Simulation summary

Na3CdSbSe4 (space group P21/c) by r2SCAN+rVV10 => DOS-weighted average of E − E_VBM over occupied Se 4p states -1.67 eV
alpha-potassium yttrium tungstate by r2SCAN shifted to the HSE06 gap => static index of refraction (electronic only) 2.05, clamped-ion dielectric permittivity ε(∞) 4.20, real part of the complex refractive index at 589 nm 2.10, optical birefringence (λ → ∞) 0.046, birefringence (λ = 589 nm) 0.049, Abbe's number 31 [experiment: refractive index 1.975 (at 1060 nm, least principal value, Sellmeier fit to minimum-deviation measurements)]
Y6AuZn5 (space group Cmmm) by r2SCAN => intraband plasma frequency 3.33 eV, square root of the mean-square Fermi velocity 3.47 ×10⁵ m/s, ρ0λ product 16.6 ×10⁻¹⁶ Ω m², plasma frequency along the direction where it is lowest 3.13 eV, maximum plasma energy ħω_p 3.60 eV, ρλ along the most favorable axis 14.4 ×10⁻¹⁶ Ω m²
Cs3SrCr2Br9 (space group P-3m1) by r2SCAN+U+rVV10 => electric field gradient Vzz at Sr -1.21 ×10²¹ V/m², Sr-site field-gradient asymmetry parameter 0.00, magnitude of CQ(Sr) 8.90 MHz, highest Sr NQR frequency 1.48 MHz, electric field gradient Vzz at Cr 0.04 ×10²¹ V/m², Cr-site field-gradient asymmetry parameter 0.00
BiIrTe (space group P21/c) by r2SCAN+rVV10 => Bi-6s N(EF) per eV per Bi atom 0.019, Bi-6p N(EF) per eV per Bi atom 0.095, Ir-5d N(EF) per eV per Ir atom 0.14, Te-5s N(EF) per eV per Te atom 0.020, Te-5p N(EF) per eV per Te atom 0.096
CrPd6Bi (space group P4/mmm) by r2SCAN => magnitude of CQ(Bi) 26.8 MHz, highest Bi NQR frequency 4.46 MHz
RaRe2O8 (space group P-3m1) by HSE06 => calculated E_gap 5.51 eV
LaIrGa2Al4 (space group P4/mmm) by r2SCAN => electric field gradient Vzz at La 9.48 ×10²¹ V/m², La-site field-gradient asymmetry parameter 0.00, magnitude of CQ(La) 47.2 MHz, highest La NQR frequency 10.1 MHz, electric field gradient Vzz at Ga -0.94 ×10²¹ V/m², Ga-site field-gradient asymmetry parameter 0.00
Ag8Si (space group I4/mmm) by r2SCAN => cell volume per atom 17.0 Å^3/atom
MgF2 (space group Pbcn) by r2SCAN => 2p-projected electron count per F site in the occupied bands 5.8, DOS-weighted average of E − E_VBM over occupied F 2p states -1.42 eV
LaPd2Zn4 (space group P42/mnm) by r2SCAN => absorption cross section per unit volume of a small sphere in water from 400 to 700 nm 17 μm²/μm³, absorption cross section per unit volume of a small sphere in water from 700 to 1350 nm 5.5 μm²/μm³
Mg5RhAu2 (space group Pbam) by r2SCAN => imaginary dielectric function ε2 (interband only) at 0.5 eV 106, imaginary dielectric function ε2 (interband only) at 0.75 eV 78, imaginary dielectric function ε2 (interband only) at 1 eV 57, imaginary dielectric function ε2 (interband only) at 1.25 eV 37, imaginary dielectric function ε2 (interband only) at 1.5 eV 26, imaginary dielectric function ε2 (interband only) at 2 eV 16
Mg2Pd6Te (space group P-62m) by r2SCAN => reflectance at a wavelength of 450 nm 48 %, reflectance at a wavelength of 550 nm 62 %, reflectance at a wavelength of 633 nm 66 %, reflectance at a wavelength of 650 nm 66 %
Ba2IrAgN (space group P4/mmm) by r2SCAN+rVV10 => intraband plasma frequency 4.27 eV, square root of the mean-square Fermi velocity 6.87 ×10⁵ m/s, ρ0λ product 19.2 ×10⁻¹⁶ Ω m², plasma frequency along the direction where it is lowest 3.31 eV, maximum plasma energy ħω_p 5.72 eV, ρλ along the most favorable axis 12.1 ×10⁻¹⁶ Ω m²
K2V3Br8 (space group C2/m) by r2SCAN+U+rVV10 shifted to the HSE06 gap => static index of refraction (electronic only) 1.79, clamped-ion dielectric permittivity ε(∞) 3.20, real part of the complex refractive index at 589 nm 1.82, optical birefringence (λ → ∞) 0.021, birefringence (λ = 589 nm) 0.025, Abbe's number 34
ZnGeSe2 (space group R3m) by r2SCAN+rVV10 => elastic shear modulus 21.9 GPa, Young's modulus 57.1 GPa, Poisson's ratio 0.30, density 5.20 g/cm3, inverse volume compressibility 48.0 GPa, elastic anisotropy index Aᵁ 0.17